Computed values

crystal  space group  case  functional  remark  result  expt.
ordered LiNbSe1.5S0.5  P3m1, trigonal  uniaxial strain ε = -3% along [11-20]  DFT (r2SCAN)  without LO-TO splitting  top optical phonon 422 cm-1  -
ZrCo2Ge  Immm, orthorhombic  -  r2SCAN+rVV10  -  density of states within about 0.4 eV of the Fermi level 0.217 states/eV per atom; spin polarisation near the Fermi level 81.30 %; largest spin moment on one atom 1.186 μB  -
SnS2  I4/mcm, tetragonal  -  DFT (r2SCAN)  -  energy of formation -0.21 eV/atom  SnS2 (P-3m1): formation enthalpy -153 kJ/mol
TiO2  Pmmn, orthorhombic  -  DFT (PBEsol)  -  computed smallest direct gap 3.030 eV  TiO2 (anatase, I41/amd): smallest direct gap 3.98 eV (experiment quoted from earlier work)
K2HgSe2  I4/mmm, tetragonal  -  DFT (LDA)  -  computed smallest direct gap 1.540 eV  -
NaCdGaTe3  Cm, monoclinic  -  DFT (LDA)  doubtful: it includes the strain energy of another functional's geometry  energy of formation -0.42 eV/atom  -
CdSiN2  I-42d, tetragonal  15 GPa  DFT (PBEsol)  without LO-TO splitting  top optical phonon 975 cm-1  -
ordered InP0.5Sb0.5  R3m, rhombohedral  -  DFT (LDA)  -  energy of formation -0.11 eV/atom  -
Rb2ZrClI3Br2  Cm, monoclinic  uniaxial strain ε = +1% along [001]  DFT (r2SCAN)  -  volume 39.4 Å³/atom  -
Ge3SnO8  C2/m  -  DFT (r2SCAN)  -  volume 10.0 Å³/atom  -
η-Ti3N2  -  -  DFT (r2SCAN)  without LO-TO splitting  top optical phonon 545 cm-1  -
CuAg2C3N3S3  Cm  +1.2% biaxial strain in the (001) plane  DFT (PBEsol)  -  lowest optical phonon at the zone centre (negative if imaginary) 40.18 cm⁻¹; mean electronic relative permittivity 4.132; long-wavelength refractive index (mean over directions) 2.033  -
Pt3Au2  P-3m1, trigonal  -  hybrid DFT (HSE06)  -  volume 16.1 Å³/atom  -
FrYSe2  R-3m  +1.6% uniaxial strain along [11-20], other dimensions held  ωB97X  -  computed smallest direct gap 7.086 eV  -
RuRhPtAl3  Amm2, orthorhombic  -  DFT (r2SCAN)  -  longest distance from Rh to its first shell of neighbours 3.084 Å  -
CdIr2Sn2  P-3m1, trigonal  under biaxial strain of +1% in the (0001) plane  DFT (r2SCAN)  without LO-TO splitting  top optical phonon 195 cm-1  -